Ga4Sr (space group I4/mmm) | DFT-r2SCAN | V/N: 21 Å³/atom; vs experiment: volume = 21.19 Å³/atom (diffraction)
Sr2EuAs4 (space group Fdd2) | DFT-r2SCAN | V/N: 28 Å³/atom
AsTe3Zr3 (space group P21/m) | DFT-r2SCAN | V/N: 26 Å³/atom
La11V12O36 (space group P1) | r2SCAN+U | V/N: 12 Å³/atom
Sr2BN2F (space group Pnma) | DFT-r2SCAN | V/N: 16 Å³/atom; vs experiment: volume = 16.40 Å³/atom (diffraction)
As2Pt (space group C2/c) | DFT-HSE06 | V/N: 20 Å³/atom; vs experiment: As2Pt (Pa-3): volume = 17.70 Å³/atom (diffraction)
Ni3Te4V (space group P-3m1) | DFT-r2SCAN | V/N: 20 Å³/atom
Sn5Te6 (space group C2/m) | r2SCAN+rVV10 | V/N: 32 Å³/atom
Co2P (space group P-6) | DFT-r2SCAN | V/N: 11 Å³/atom; vs experiment: Co2P (Pnma): volume = 10.92 Å³/atom (diffraction)
Nb3NiS6 (space group P6322) | r2SCAN+rVV10 | V/N: 17 Å³/atom; vs experiment: volume = 17.12 Å³/atom (diffraction)
InBi (space group Pm-3m) | DFT-r2SCAN | V/N: 29 Å³/atom; vs experiment: InBi (P4/nmm): volume = 29.88 Å³/atom (diffraction)
Fe3Ge8Mn (space group P4/mmm) | DFT-r2SCAN | V/N: 16 Å³/atom
MnPt2Ti (space group P4/mmm) | DFT-r2SCAN | V/N: 15 Å³/atom
AlCuS4Sn (space group Imma) | DFT-r2SCAN | V/N: 19 Å³/atom
O3Sc2 (space group R-3c) | DFT-r2SCAN | V/N: 12 Å³/atom; vs experiment: O3Sc2 (Ia-3): volume = 11.92 Å³/atom (diffraction)
F8K2Ni3 (space group P21/c) | r2SCAN+U | V/N: 14 Å³/atom